Computed values

Task: estimate the a hybrid's calculation of manganese's light (HSE06 ΔSCF on r²SCAN+U's structure, scaled to measurement) result for CaBi2Se2F4 (space group I4/mmm).
Answer: Mn²⁺ photoluminescence (PL) energy 2.38 eV

Q: What does a hybrid's calculation of manganese's light (HSE06 ΔSCF on r²SCAN+U's structure, scaled to measurement) give for Cs4Ca3F10 (space group I4/mmm)?
A: The Mn²⁺ photoluminescence (PL) energy is 2.235 eV.